First-principles data

At the r²SCAN level, hexagonal Al$_{3}$Ta$_{5}$C (space group P6$_{3}$/mcm, No. 193) shows a theoretical band gap of 0.00 eV. At the r²SCAN level, rhombohedral AlGeTe (space group R-3m, No. 166) shows a theoretical band gap of 0.94 eV. At the r²SCAN level, hexagonal Ga$_{5}$Zn$_{3}$Ba$_{4}$ (space group P-6m2, No. 187) shows a theoretical band gap of 0.00 eV. According to r²SCAN, tetragonal TlCdZr$_{2}$ (space group P4/mmm, No. 123) has a theoretical band gap of 0.00 eV. At the HSE level, monoclinic HfCu$_{2}$Te$_{3}$ (space group C2/m, No. 12) shows a theoretical band gap of 0.55 eV. According to DD-r²SCANH with spin-orbit coupling, rhombohedral Sn$_{3}$SrS$_{4}$ (space group R-3m, No. 166) has a theoretical band gap of 0.55 eV. According to r²SCAN, orthorhombic Zr$_{2}$HfN$_{4}$ (space group Cmcm, No. 63) has a theoretical band gap of 0.26 eV. According to DD-r²SCANH with spin-orbit coupling, ZnBeGe2N4 (space group I-4) has a theoretical band gap of 4.40 eV. At the G0W0 with spin-orbit coupling level, tetragonal Hg$_{2}$Mg$_{3}$Se$_{5}$ (space group I-4m2, No. 119) shows a theoretical band gap of 1.64 eV. At the r²SCAN+rVV10 level, orthorhombic Ga$_{10}$NiLa$_{3}$ (space group Immm, No. 71) shows a theoretical band gap of 0.00 eV. According to HSE, cubic Cd$_{8}$Te$_{7}$S (space group F-43m, No. 216) has a theoretical band gap of 1.30 eV. According to HSE06+D3, rhombohedral lead(II) titanate (space group R-3, No. 148) has a theoretical band gap of 2.99 eV. At the HSE level, tetragonal dysprosium orthoarsenate (space group I4$_{1}$/amd, No. 141) (remark: 4f levels left out) shows a theoretical band gap of 6.14 eV. At the r²SCAN level, rhombohedral potassium bromate (space group R3m, No. 160) shows a theoretical band gap of 4.20 eV. According to DD-RSH-CAM with spin-orbit coupling, MgZnTe2 (space group P-4m2) has a theoretical band gap of 2.83 eV. According to HSE, cubic SnPtSe (space group P2$_{1}$3, No. 198) has a theoretical band gap of 0.77 eV. According to HSE, tetragonal ZnCuAgSiTe$_{4}$ (space group I-4, No. 82) (without spin polarization) has a theoretical band gap of 1.46 eV. At the r²SCAN level, tetragonal ScTbGe (space group I4/mmm, No. 139) (remark: 4f levels left out) shows a theoretical band gap of 0.00 eV. Experiment gives MgSnO3 (phase not stated) an optical gap of 3.38 eV (film, direct allowed, spray-deposited from 1:1 Mg:Sn solution, annealed at 500 C, Tauc plot). According to TASK, ilmenite-type MgSnO3 (space group R-3) has a theoretical band gap of 4.65 eV. At the HSE level, BaMgTe2 (space group Pnma) shows a theoretical band gap of 2.34 eV. Measurements on SrGa2Te4 (I4/mcm) find a band gap of 0.93 eV (powder, 295 K, diffuse reflectance). At the HSE level, SrGa2Te4 (space group Cccm) shows a theoretical band gap of 1.07 eV. According to r²SCAN, orthorhombic MgNd$_{2}$O$_{4}$ (space group Pnma, No. 62) (remark: 4f levels left out) has a theoretical band gap of 3.43 eV. At the HSE level, rhombohedral Au$_{3}$K$_{3}$Sb$_{2}$ (space group R-3m, No. 166) shows a theoretical band gap of 1.47 eV. At the HSE06+D3 level, orthorhombic LiNaTe (space group Pnma, No. 62) shows a theoretical band gap of 3.46 eV. According to r²SCAN, rhombohedral NiCaF$_{6}$ (space group R-3, No. 148) has a theoretical band gap of 2.38 eV. At the r²SCAN level, tetragonal BaGe$_{2}$P$_{2}$ (space group P4$_{2}$mc, No. 105) shows a theoretical band gap of 0.87 eV. According to r²SCAN, tetragonal Mo$_{7}$V (space group P4/mmm, No. 123) has a theoretical band gap of 0.00 eV. According to r²SCAN+rVV10, trigonal Pd$_{25}$Ge$_{9}$ (space group P-3, No. 147) has a theoretical band gap of 0.00 eV. At the HSE level, rhombohedral Sn$_{2}$Ni$_{2}$VY (space group R3m, No. 160) shows a theoretical band gap of 0.61 eV. At the r²SCAN+rVV10 level, rhombohedral GaRh$_{4}$Ge$_{3}$ (space group R3, No. 146) shows a theoretical band gap of 0.00 eV. According to r²SCAN, hexagonal Ca$_{3}$Li$_{2}$N$_{6}$ (space group P6$_{3}$/mcm, No. 193) has a theoretical band gap of 0.00 eV. At the r²SCAN level, cubic ZnNi$_{4}$Sc (space group F-43m, No. 216) shows a theoretical band gap of 0.00 eV.